First-principles data

Formula  Space group  System  Functional  Result  lab value
tetragonal WNi  No. 123  (001)-plane biaxial strain: +1.6%  LDA  D(E) averaged from about 0.2 eV below to about 0.2 eV above EF 0.830 states/eV per atom; avg. Fermi velocity vF 4.344 10⁵ m/s; ⟨σ∥⟩ (tension positive) 7.927 GPa  -
tetragonal MgGeSn4O6  No. 99  -  rev-vdW-DF2  direction-averaged hole mass mh (harmonic mean) 1.568 m_e  -
Ga3NAs2  I-4m2  -  GGA-PBEsol  calculated bandgap 0.00 eV  -
matlockite-type BaFI  -  -0.75% axial strain in the [110] direction  r²SCAN  atomic volume 29.3 Å³/atom  unstrained BaFI (P4/nmm): volume 28.74 Å³/atom (diffraction)